Calculated properties

| Compound | Symmetry | System | Theory | Calculated bandgap [eV] | measured |
|---|---|---|---|---|---|
| CuTaS3 | Pnma | -0.75% uniaxial strain along [001] | GGA-PBE | 0.36 | unstrained CuTaS3 (Pnma): band gap = 1.24 eV (photoluminescence) |